Calculated properties

* Y2GeO5 [C2/c, #15]: r²SCAN rigidity modulus 53 GPa, tensile modulus 131 GPa
* LaCu3 [R-3m]: r2SCAN+rVV10 rigidity modulus 30 GPa, tensile modulus 80 GPa
* BePdNi [P4/nmm, #129]: r2SCAN+rVV10 rigidity modulus 83 GPa, tensile modulus 218 GPa
* Y3SrSi8CN13 [P3, #143]: r²SCAN rigidity modulus 110 GPa, tensile modulus 274 GPa
* D03 Fe3Si: r²SCAN rigidity modulus 50 GPa, tensile modulus 137 GPa; vs measured: shear modulus = 88 GPa (experimental value quoted from Rausch and Kayser), Young's modulus = 203.07 GPa
* InCuSeS [I212121, #24]: r²SCAN rigidity modulus 25 GPa, tensile modulus 67 GPa
* CrGaFeO4 [Imma, #74]: r2SCAN+U rigidity modulus 71 GPa, tensile modulus 189 GPa
* MgMo3F20 [C2/m]: r2SCAN+U+rVV10 rigidity modulus 6 GPa, tensile modulus 17 GPa
* Mg2GeSiN4 [Pc]: r2SCAN+rVV10 rigidity modulus 101 GPa, tensile modulus 255 GPa
* Au3Cu5Te [Cmcm, #63]: r²SCAN rigidity modulus 24 GPa, tensile modulus 64 GPa
* ZnCN2 [I-42d, #122]: r²SCAN rigidity modulus 24 GPa, tensile modulus 65 GPa
* RbKPbSnBr2Cl4 [P21/m]: r2SCAN+rVV10 rigidity modulus 9 GPa, tensile modulus 25 GPa
* CuZn2AlS4 [Pmn21]: r²SCAN rigidity modulus 36 GPa, tensile modulus 95 GPa
* Ir5Th2Na2Si5 [Amm2, #38]: r2SCAN+rVV10 rigidity modulus 57 GPa, tensile modulus 146 GPa
* Ir2GeSi [Pmn21]: r²SCAN rigidity modulus 73 GPa, tensile modulus 195 GPa
* Mo2TaRuSc17O36 [P1, #1]: r²SCAN rigidity modulus 79 GPa, tensile modulus 207 GPa
* Cd16PdTe16 [R3m]: r²SCAN rigidity modulus 14 GPa, tensile modulus 37 GPa
* CuCo2O4H [Pmn21, #31]: r2SCAN+U rigidity modulus 70 GPa, tensile modulus 185 GPa
* Rh2NiO6 [P42/mnm, #136]: r²SCAN rigidity modulus 71 GPa, tensile modulus 194 GPa
* TlZnZr [P63/mmc, #194]: r²SCAN rigidity modulus 56.9 GPa, tensile modulus 144 GPa
* BeLaGe [P63/mmc, #194]: r²SCAN rigidity modulus 68 GPa, tensile modulus 159 GPa
* TlO(OH) [R3m]: r2SCAN+rVV10 rigidity modulus 19 GPa, tensile modulus 54 GPa
* Sc2TaW5Re [I4mm]: r²SCAN rigidity modulus 97 GPa, tensile modulus 243 GPa
* Mo4Ta2C5 [P2/m, #10]: r²SCAN rigidity modulus 202 GPa, tensile modulus 504 GPa
* RhSeCl [R3m, #160]: r2SCAN+rVV10 rigidity modulus 20 GPa, tensile modulus 51 GPa
* HfNiCa2O6 [P21/c, #14]: r²SCAN rigidity modulus 101 GPa, tensile modulus 257 GPa
* TlPa2O6 [P-3m1]: r2SCAN+rVV10 rigidity modulus 51 GPa, tensile modulus 136 GPa
* Ag6BiO11C [Cc, #9]: r²SCAN rigidity modulus 31 GPa, tensile modulus 86 GPa
* D022 Ni3V: r²SCAN rigidity modulus 110 GPa, tensile modulus 287 GPa
* AgBa2Li2AsTe2 [P3m1, #156]: r2SCAN+rVV10 rigidity modulus 22 GPa, tensile modulus 54 GPa
* NbGa4O8 [C2/m, #12]: r²SCAN rigidity modulus 74 GPa, tensile modulus 192 GPa
* Ta2HfB2C2 [P-6m2, #187]: r²SCAN rigidity modulus 215 GPa, tensile modulus 522 GPa